Calculated properties

Compound  Space group  Case  Theory  Result  measured
AlPt  P3m1, #156  -  PBEsol  volume 15.0 Å³/atom  -
h-BN  P63/mmc  at 6 GPa  HSE06  calculated lowest direct bandgap 5.744 eV  BN (hexagonal (layered), P63/mmc): smallest direct gap = 6.42 eV (film, 300 K, photocurrent excitation spectroscopy)